Simulation summary

HSE06 predicts that stishovite (SiO2) has a calculated min. direct gap of 7.66 eV. When SiO2 (P42/mnm) is measured, the optical gap is 8.75 eV (single crystal, 290 K, optical absorption threshold).
r²SCAN gives MnIr2Al4 (No. 139) (no spin) a volume of 13.3 A^3/atom.
r²SCAN predicts that the (21-1) Ni5Ge3 surface (No. 15) (no spin) has a surface energy γ of 1.64 J m-2.
HSE06 predicts that Ca5Sn2As6 (No. 55) has a calculated bandgap of 0.81 eV.